DFT results

GGA-PBEsol run on chalcopyrite CuGaS₂, uniaxial [110] strain of -3% finished: lowest zone-centre optic mode frequency (negative when imaginary) = 83.35 cm⁻¹
r2SCAN meta-GGA run on Rb₂SeCl₆ (#225) finished: cell volume per atom = 28.4 A^3/atom [observed: volume = 27.59 Å³/atom (diffraction)]
WC run on BaAu₃Ag₂ (#191) finished: calculated E_gap = 0.00 eV
r2SCAN meta-GGA run on Zr₂MoRh (#123) finished: resistivity–mean free path product in the basal plane = 9.946 10⁻¹⁶ Ω m², c-axis resistivity scaling figure of merit (ρ0λ) = 12.77 10⁻¹⁶ Ω m²
GGA-PBEsol run on LiAg₂Cu₂ (#63) finished: bulk modulus K = 101 GPa
r2SCAN meta-GGA run on ZrPtSn (F-43m), +1.5% uniaxial strain along [001] (remark: without LO-TO splitting) finished: highest-frequency Γ mode without LO–TO splitting = 192 cm⁻¹
PBE0 run on ordered Ba₀.₈Ca₀.₂Te (#139), +2.4% equibiaxial strain in (110), other strain components zero finished: calculated E_gap = 2.99 eV
r²SCAN+D3(BJ)+SOC run on Cd₂OS (#156), 0.5 GPa finished: cell volume per atom = 20.1 A^3/atom
PET-OMat-S (machine-learned potential) run on rock-salt MgSe (Fm-3m), -3% uniaxial strain along [111] finished: lowest zone-centre optic mode frequency (negative when imaginary) = 184.1 cm⁻¹
GGA-PBEsol run on ordered HgS₀.₄Se₀.₆ (#160) finished: calculated E_gap = 0.00 eV
revTPSS run on ordered Sr₀.₅Ca₁.₅Zn (#123) finished: mean density of states in a window of roughly ±0.2 eV centred on EF = 0.834 states/eV per atom
GGA-PBEsol run on BiGaO₃ (#8) finished: cell volume per atom = 12.9 A^3/atom
PET-OMAD-S (machine-learned potential) run on NaIn₂SbTe₂ (#119) finished: bulk modulus K = 27 GPa
revTPSS run on Cs₂KInBr₂Cl₂ (#10) (remark: doubtful: it includes the strain energy of another functional's geometry) finished: ΔH_mix relative to Cs₂KInBr₄ (P2/m) and Cs₂KInCl₄ (P2/m) = 9.702 meV/atom
r2SCAN meta-GGA run on CdZn₂S₃ (#119) finished: cell volume per atom = 21.4 A^3/atom
GGA-PBEsol run on In4Al2NSbAs4 (Pm), +0.5% uniaxial strain along [100] finished: cell volume per atom = 24.8 A^3/atom